Computed values

When δ-GaSe (P6₃mc) is calculated with r²SCAN+D3(BJ)-ATM, the mean atomic volume is 24.8 A^3/atom. Measurements on it find a volume of 24.41 Å³/atom (diffraction). We ran SevenNet-0+D3(BJ) (machine-learned potential) on LiAsO2 (P3m1) and found that its mean atomic volume is 12.7 A^3/atom. When hexagonal In₂GaAlO₆ (P6̄m2) is calculated with DFT (PBE), the mean atomic volume is 11.7 A^3/atom. We ran DFT (r2SCAN) on PdNi3GeSi (Pmma) (at 6 GPa) and found that its mean atomic volume is 11.9 A^3/atom. When tetragonal SnGeN₂ (I4̄2d) is calculated with DFT (PBE), the mean atomic volume is 15.0 A^3/atom. When tetragonal V₂Se₅ (I4/mmm) is calculated with DFT (PBEsol), the mean atomic volume is 33.4 A^3/atom. When B13Ge2 (R-3m) is calculated with r²SCAN+SOC, the mean atomic volume is 9.3 A^3/atom. We ran SCAN on cubic ZrSiO₄ (F4̄3m) and found that its mean atomic volume is 23.2 A^3/atom. When ZrSiO4 (I41/amd) is measured, the volume is 10.95 Å³/atom (diffraction). When orthorhombic BaGe (Cmcm) is calculated with PET-OMat-S (machine-learned potential), the mean atomic volume is 34.1 A^3/atom. Measurements on it find a volume of 32.45 Å³/atom (diffraction). We ran SevenNet-l3i5 (machine-learned potential) on hexagonal TaCr₂ (P6₃/mmc) (at 15 GPa) and found that its mean atomic volume is 13.2 A^3/atom. In experiments on TaCr2 (P63/mmc) at ambient pressure, the volume is 14.11 Å³/atom (diffraction). When Ag2O3 (Pn-3m) is calculated with TPSS, the mean atomic volume is 12.9 A^3/atom. In experiments on Ag2O3 (Fdd2), the volume is 12.36 Å³/atom (diffraction). When tetragonal NaLiGa₂Te₄ (I4̄) is calculated with PET-MAD-S 1.6 (machine-learned potential), the mean atomic volume is 32.2 A^3/atom. When ZrSiC2 (R3m) is calculated with DFT (PBEsol), the mean atomic volume is 13.1 A^3/atom. We ran MACE-MPA-0 (machine-learned potential) on trigonal In₂Al₄NSb₅ (P3m1) (at 1.5 GPa) and found that its mean atomic volume is 27.8 A^3/atom. We ran DFT-LDA on monoclinic Nb₂O₄Se (C2/m) (at 6 GPa) and found that its mean atomic volume is 19.7 A^3/atom. When monoclinic GeSiO₄ (P2₁) (uniaxial strain ∥ [001]: -0.8%) is calculated with PET-MAD-S 1.6 (machine-learned potential), the mean atomic volume is 14.4 A^3/atom. When CdGe2Te3 (P-3m1) is calculated with SevenNet-l3i5 (machine-learned potential), the mean atomic volume is 27.6 A^3/atom. We ran DFT (PBEsol) on tetragonal Ba₂HfNbO₆ (P4/mmm) and found that its mean atomic volume is 13.9 A^3/atom. When rhombohedral Li₄In₂GaAs (R3̄m) is calculated with DFT (PBEsol), the mean atomic volume is 17.2 A^3/atom. When hexagonal TiWN₂ (P6̄m2) is calculated with DFT (PBE), the mean atomic volume is 10.0 A^3/atom. When Sc2InN3 (Immm) (-1.2% uniaxial strain along [100]) is calculated with SevenNet-l3i5 (machine-learned potential), the mean atomic volume is 12.0 A^3/atom. When orthorhombic Cs₂PbZnBr₆ (Pmm2) (at 1 GPa) is calculated with DFT-LDA, the mean atomic volume is 32.5 A^3/atom. When tetragonal SnSi₄Ge₅ (I4̄m2) (uniaxial strain ∥ [110]: -1%) is calculated with DFT-LDA, the mean atomic volume is 21.7 A^3/atom. We ran PET-OMAD-S (machine-learned potential) on NiAs-type PtSb (P63/mmc) (-1% biaxial strain in the (0001) plane) and found that its mean atomic volume is 20.4 A^3/atom. When unstrained PtSb (P63/mmc) is measured, the volume is 20.20 Å³/atom (diffraction).